Calculations on Zn2Pb2SeTe3 (P3m1) with DFT-HSE06 yield a calculated band-gap energy of 1.06 eV.

With DFT-r2SCAN, we obtain for Cd2GeSe4 (C2) an a of 8.137 Å, a unit-cell parameter b of 11.50 Å, a lattice parameter c of 5.754 Å, a mass density of 5.350 g cm⁻³ and a nearest-neighbor distance averaged over all atoms of 2.463 Å.

Calculations on bismuthinite (bismuth sulfide) (Pnma) (uniaxially strained by -2% along [001]) with M06 yield a calculated minimum direct energy gap of 2.783 eV. Experiment gives Bi2S3 (Pnma) a smallest direct gap of 1.7 eV (electrodeposited film).

With PET-OMat-S (machine-learned potential), we obtain for Pb2MnPtO6 (R-3) a lowest zone-center optical phonon frequency (negative if imaginary) of 15.14 cm⁻¹.

With DFT-HSE06, we obtain for alpha-tin selenide (Pnma) (+6.75% [100]/[001] shear strain) a calculated band-gap energy of 1.01 eV. Experimentally, unstrained SnSe (Pnma) has a band gap of 0.9 eV (approximate).

With r2SCAN+rVV10, we obtain for H4MnAs3NS6 (R3) (+2.25% biaxial strain in the (0001) plane, other dimensions held) a calculated band-gap energy of 1.92 eV. When unstrained H4MnAs3NS6 (R3) is measured, the band gap is 2.08 eV (optical absorption edge).

Calculations on C14H24Si2 (C2/m) (at 2 GPa) with HISS yield a calculated band-gap energy of 5.86 eV.

Calculations on PdCo2Pt5Ni2 (P2/m) (+1% uniaxial strain along [100]) with EAM (force field) yield an energy relative to the unstrained structure of 0.755 meV/atom and a uniaxial stress (tension positive) of 1.830 GPa.